Simulation summary

We ran LDA on a nanosheet of Bi₄Sb₂Te₉ and found that its ionization potential (IP) is 5.39 eV.

We ran optB88-vdW on a (112̄0)-oriented surface of trigonal PbGeCSi in P3m1, No. 156 (5.7 Å slab) (remark: doubtful: it includes the strain energy of another functional's geometry) and found that its surface energy per unit area is 0.94 J/m².

We ran EAM (force field) on a (101̄0)-oriented surface of rhombohedral NiFe intermetallic in R3̄m, No. 166 (3.6 Å slab) and found that its surface energy per unit area is 1.84 J/m².

In the lab, the (001) surface of Au (Fm-3m) shows a work function of 5.47 eV (fcc, single crystal, (001) face). When a (001)-oriented surface of cubic Au in Fm3̄m, No. 225 (12.5 Å slab) is calculated with PBEsol, the electron work function is 5.17 eV.

We ran WC on S_N in rock salt HfN (1/16 substitution) and found that its density of states N(E) averaged over approximately E_F ± 0.4 eV is 0.299 states/eV per atom.

We ran LDA on v_Ti⁰ in tetragonal TiSiO₄ in I4̄, No. 82 (supercell of 24 atoms) and found that its total spin moment m_s of the cell is 3.998 μB and its maximum spin magnetic moment on a single atom is 0.658 μB.

When Sb_Si in rhombohedral HfSiC₂ in R3m, No. 160 (at a (0001) biaxial strain of +2.25% (ordered structure's axes), site fraction 1/7) is calculated with PBE, the unit cell dimension a is 3.384 angstrom, the cell length c is 16.86 angstrom, the ⟨d⟩ from the doped site to its 4 NNs is 2.233 angstrom and the atomic volume change ΔΩ/Ω_0 is 1.594 %.

When CdCO3 (R-3c) is measured, the volume is 11.39 Å³/atom (diffraction). When otavite (CdCO₃) is calculated with PBEsol, the average volume per atom is 11.5 A^3/atom.

When hexagonal niobium molybdenum tantalum sulfide NbMo₂TaS₈ in P6̄m2, No. 187 is calculated with PBE+D3(BJ), the density of states N(E) averaged over approximately E_F ± 0.4 eV is 0.343 states/eV per atom.

When a neutral S-on-Mo antisite in 2H-MoS2 in P63/mmc (under +1% of biaxial strain in the (0001) plane, 24-atom cell, Mo-rich) is calculated with PBEsol (remark: doubtful: it includes the strain energy of another functional's geometry), the defect formation energy is 7.24 eV.

We ran PBE+D3(BJ) on a sheet of HfVSe4 in P2/m (2 layers) and found that its density of states N(E) averaged over approximately E_F ± 0.2 eV is 0.436 states/eV per atom, its spin polarization near the Fermi level is 75.63 % and its maximum spin magnetic moment on a single atom is 1.188 μB.

When orthorhombic Mg₅Al₃ intermetallic in Amm2, No. 38 is calculated with r2SCAN, the average volume per atom is 19.7 A^3/atom.

When Pb_Y in tetragonal yttrium bismuth oxide YBiO₄ in I4₁/amd, No. 141 (1/4 substitution) is calculated with r2SCAN, the unit cell dimension a is 7.282 angstrom, the cell length c is 7.070 angstrom, the ⟨d⟩ from the doped site to its 8 NNs is 2.384 angstrom and the atomic volume change ΔΩ/Ω_0 is 0.227 %.

When a (001)-oriented surface of monoclinic Co₂Cu intermetallic in P2/m, No. 10 (6.1 Å slab) is calculated with PBE, the net magnetization is 1.15 μB per atom.

We ran LDA on a (100)-oriented surface of tetragonal SrAl₄ intermetallic in I4/mmm, No. 139 (8.8 Å slab) (remark: doubtful: it includes the strain energy of another functional's geometry) and found that its surface energy per unit area is 0.96 J/m².

We ran HSE06 on rhombohedral YKF₂I₂ in R3m, No. 160 and found that its calculated smallest direct gap is 1.451 eV.

When Zr3CN2 in Immm is calculated with PBEsol, the density of states N(E) averaged over approximately E_F ± 0.2 eV is 0.286 states/eV per atom.

When a (010)-oriented surface of orthorhombic ordered Sn₀.₅Ge₀.₅O₂ in Cmmm, No. 65 (13.1 Å slab) is calculated with PBE, the ionization potential (IP) is 7.64 eV.

Experimentally, bulk InSe (hexagonal layered) has a smallest direct gap of 1.4 eV. We ran HSE06@PBE on a sheet of monoclinic InSe in C2/m (3 layers) and found that its calculated smallest direct gap is 2.011 eV.

When Ta_Si⁰ (site 3 of 8) in monoclinic hafnium titanium tantalum silicide HfTiTa₂Si₈ in Pm, No. 6 (supercell of 24 atoms) is calculated with PBEsol, the density of states N(E) averaged over approximately E_F ± 0.4 eV is 0.434 states/eV per atom.

We ran PBEsol on a (100)-oriented surface of tetragonal platinum palladium silicide PtPdSi in I4̄m2, No. 119 (8.0 Å slab) and found that its electron work function is 5.07 eV.

When a (010)-oriented surface of orthorhombic lithium indium fluoride LiInF₄ in Pbcn, No. 60 (11.7 Å slab) is calculated with PBEsol+D3, the ionization potential (IP) is 9.25 eV.

When v_Hf⁰ in monoclinic HfTeS₂ in P2₁/m, No. 11 (32-atom host supercell, chemical potentials taken from the elemental phases) is calculated with PET-OMat-S (machine-learned potential) (remark: doubtful: it includes the strain energy of another functional's geometry), the defect formation energy is 5.68 eV.

We ran PBE on a sheet of InGaO2 and found that its calculated widest band gap in the vicinity of the Fermi level is 0.757 eV and its calculated HOMO-LUMO gap is 0.757 eV.

When SnS2 (P-3m1) is measured, the ionisation energy is 6.44 eV (single crystal, 300 K, slight surface contamination, possible band bending, XPS). We ran r2SCAN+D3(BJ) on a sheet of 2H-SnS2 in P-3m1 (1 layer) and found that its ionization potential (IP) is 7.09 eV.

In the lab, CaO (Fm-3m) shows a mean surface energy of 1.31 J/m² (298 K, surface enthalpy). We ran LDA on the (001) surface of rock-salt CaO in Fm-3m (4.8 Å film) and found that its surface energy per unit area is 0.87 J/m².

We ran SevenNet-0+D3(BJ) (machine-learned potential) on a (110)-oriented surface of CsCl-type RbI in Pm3̄m, No. 221 (15.4 Å slab) and found that its surface energy per unit area is 0.19 J/m².

Experiment gives In0.5Ga0.5N (alloy, wurtzite, P63mc) a band gap of 1.75 eV (film, 295 K, optical absorption). When GaInN2 in R-3m is calculated with PBE, the calculated smallest direct gap is 0.512 eV.

We ran MACE-MPA-0 (machine-learned potential) on v_Sb⁰ (site 2 of 2) in a sheet of GeSb₂STe₃ (28-atom host supercell, chemical potentials taken from the elemental phases) and found that its defect formation energy is 0.97 eV.

We ran LDA on Se_S⁰ (site 2 of 2) in monoclinic In₂Cu₂S₃Se in C2, No. 5 (32-atom host supercell, chemical potentials taken from the elemental phases) and found that its defect formation energy is 0.45 eV.

Experimentally, the (111) surface of Pd (Fm-3m) has a work function of 5.67 eV ((111) face, from a review of measurements). When the (111) surface of Pd in Fm-3m (6.8 Å film) is calculated with PBEsol, the electron work function is 5.36 eV.

When monoclinic manganese niobium vanadium oxide Mn₂NbVO₇ in Cm, No. 8 is calculated with r2SCAN+rVV10, the net magnetization is 0.91 μB per atom.